Simulation summary

Calculations on delta′-NbN in P63/mmc with DFT-r2SCAN yield a density of states within about 0.2 eV of the Fermi level of 0.180 states/eV per atom, a mean Fermi velocity of 4.567 10⁵ m/s, a shear modulus (Hill average) of 214.3 GPa, a Young's modulus (Hill average) of 529.8 GPa, an elastic constant C11 of 621.6 GPa and an elastic constant C12 of 222.2 GPa. As measured, NbN (hexagonal epsilon-NbN, P63/mmc) has a shear modulus of 200.5 GPa (ceramic, 300 K, ultrasonic interferometry). As measured, NbN (hexagonal) has a Young's modulus of 480 GPa.